When N4SiZr2 (Pmma) is calculated with DFT-r2SCAN, the volume is 12 Å³ per atom.

When FeGa (Pm-3m) is calculated with DFT-PBEsol, the volume is 12 Å³ per atom. Measurements on FeGa (R-3m) find a volume of 13.33 Å³/atom (diffraction).

When YAlSnO5 (Pbam) is calculated with r2SCAN+rVV10, the volume is 12 Å³ per atom.

When MoN4Zn4 (I-4) is calculated with DFT-r2SCAN, the volume is 12 Å³ per atom.

We ran DFT-r2SCAN on In3N4Y (R-3m) and found that its volume is 13 Å³ per atom.

We ran DFT-r2SCAN on Al5Hf2Ni6 (Pm-3) and found that its volume is 13 Å³ per atom.

When Ge2N4Zr (R-3m) is calculated with DFT-r2SCAN, the volume is 12 Å³ per atom.

When CrMnNbNiTi (Pm) is calculated with DFT-r2SCAN, the volume is 14 Å³ per atom.

When SrInAlO4 (C2/c) is calculated with DFT-r2SCAN, the volume is 14 Å³ per atom.

We ran r2SCAN+rVV10 on HfSn3O5 (P21/c) and found that its volume is 15 Å³ per atom.

We ran r2SCAN+rVV10 on AuInMoS4 (P2) and found that its volume is 23 Å³ per atom.

We ran DFT-r2SCAN on HfO6Ti2 (C2/m) and found that its volume is 11 Å³ per atom.

We ran DFT-r2SCAN on OScZn (P4/mmm) and found that its volume is 16 Å³ per atom.

When Ir2O7W (P2_1/c) is calculated with r2SCAN+rVV10, the volume is 11 Å³ per atom.

When Ge2Se5 (C2/c) is calculated with r2SCAN+rVV10, the volume is 27 Å³ per atom.

When BNi2Sc (Pnma) is calculated with DFT-r2SCAN, the volume is 11 Å³ per atom.

When AlInN4Sn3 (R3m) is calculated with r2SCAN+rVV10, the volume is 16 Å³ per atom.

When Cs3Ag3Bi2 (Cmce) is calculated with DFT-r2SCAN, the volume is 42 Å³ per atom.

We ran r2SCAN+U on CuNaO2 (R-3m) and found that its volume is 10 Å³ per atom. Experimentally, CuNaO2 (C2/m) has a volume of 11.45 Å³/atom (diffraction).

We ran DFT-r2SCAN on Ga (Cmcm) and found that its volume is 20 Å³ per atom. When Ga (Cmce) is measured, the volume is 19.59 Å³/atom (diffraction).

When Bi2CrS4 (P-1) is calculated with r2SCAN+rVV10, the volume is 23 Å³ per atom.

When AlSn3Sb3 (P63/mmc) is calculated with r2SCAN+rVV10, the volume is 29 Å³ per atom.

When MoSe (R-3m) is calculated with r2SCAN+rVV10, the volume is 19 Å³ per atom.

We ran r2SCAN+U on CuVF4 (P-1) and found that its volume is 13 Å³ per atom.

We ran DFT-r2SCAN on Fr3ScF6 (Fm-3m) and found that its volume is 23 Å³ per atom.

We ran r2SCAN+rVV10 on GeSSi (P222_1) and found that its volume is 23 Å³ per atom.

We ran r2SCAN+rVV10 on OS3V2 (C2/m) and found that its volume is 18 Å³ per atom.

When InIrO (P-3) is calculated with DFT-r2SCAN, the volume is 15 Å³ per atom.

We ran DFT-r2SCAN on CsRbSi4Sr (R3) and found that its volume is 33 Å³ per atom.

When NSc3 (P6_3/mmc) is calculated with DFT-r2SCAN, the volume is 18 Å³ per atom.

When C2N2VY3 (P6_3/mmc) is calculated with DFT-r2SCAN, the volume is 13 Å³ per atom.

When Ga2TaTe5 (P-1) is calculated with r2SCAN+rVV10, the volume is 31 Å³ per atom.